DFT results

## Al6PAs4Sb (Pmm2)
OFR2 results
calculated bandgap energy: 1.18 eV

## Y2CN2O2 (P63/mmc), under uniaxial strain of +0.75% in the [0001] direction
DD-r2SCANH results
calculated bandgap energy: 6.21 eV

## Mn2OsSi (Pmmm), biaxial ε∥ = -1.2%, (100) plane
DFT-LDA results
calculated bandgap energy: 0.00 eV

## beta-SrCN2 (R-3m), at 4 GPa
HSE06 hybrid DFT results
calculated bandgap energy: 4.53 eV

## ZrHf2Se4Te2 (P3m1), fixed ZrPt2Se4Te2 cell
r2SCAN+D3(BJ) results
calculated bandgap energy: 0.00 eV

## ordered TiSnTe1.5S0.5Se2 (P1), +2.4% shear deformation between [010] and [001]
HSE06 hybrid DFT results
calculated bandgap energy: 0.93 eV

## ZrVIr (Imma)
HSE06 hybrid DFT results
calculated bandgap energy: 0.00 eV

## VW (Pm-3m), (1+1) SL
r2SCAN+SOC results
calculated bandgap energy: 0.00 eV

## KLi2AsS4 (I-42m)
DFT (PBEsol) results
calculated bandgap energy: 1.62 eV

## Sc2SbAsO6 (R3m)
DFT (PBEsol) results
calculated bandgap energy: 3.61 eV

## barium triselenide (BaSe3) (Aea2)
LMBJ results
calculated bandgap energy: 1.23 eV
observed: BaSe3 (P-421m): band gap = 1.6 eV (powder, optical absorption edge)

## Y2ZnSb4 (P-4m2)
optB88-vdW results
calculated bandgap energy: 0.00 eV

## YPdSi2 (R-3m)
HSEsol results
calculated bandgap energy: 0.00 eV

## ordered In0.5Al0.5P0.5As0.5 (R3m)
HSE06 hybrid DFT results
calculated bandgap energy: 2.05 eV

## Rb2CdGeS4 (I-4)
HSE06 hybrid DFT results
calculated bandgap energy: 3.29 eV

## CdZn3Te4 (P-4m2)
CAM-B3LYP results
calculated bandgap energy: 4.41 eV

## Cs2NbO3F (I4mm)
HSEsol results
calculated bandgap energy: 2.84 eV

## TiNi2Si (P63/mmc)
DFT (PBEsol) results
calculated bandgap energy: 0.00 eV

## BeCdPb2Bi4 (I-4)
DFT (PBEsol) results
calculated bandgap energy: 0.00 eV

## r-boron nitride (R3m), at p = 3 GPa
DD-r2SCANH results
calculated bandgap energy: 6.16 eV
observed: BN (3-layer polytype, R3m) at ambient pressure: optical gap = 5.95 eV (8 K, micro-photoluminescence)

## SrTiSi2O7 (Cmcm), +1.5% uniaxial strain along [001], other dimensions held
HISS results
calculated bandgap energy: 6.83 eV

## W2Rh (Fd-3m), fixed Cr2Rh cell
v2-sregTM results
calculated bandgap energy: 0.00 eV

## BaB2PbO6 (R-3)
HSE06 hybrid DFT results
calculated bandgap energy: 3.56 eV

## VTaNbIr (F-43m)
HSE06 hybrid DFT results
calculated bandgap energy: 0.00 eV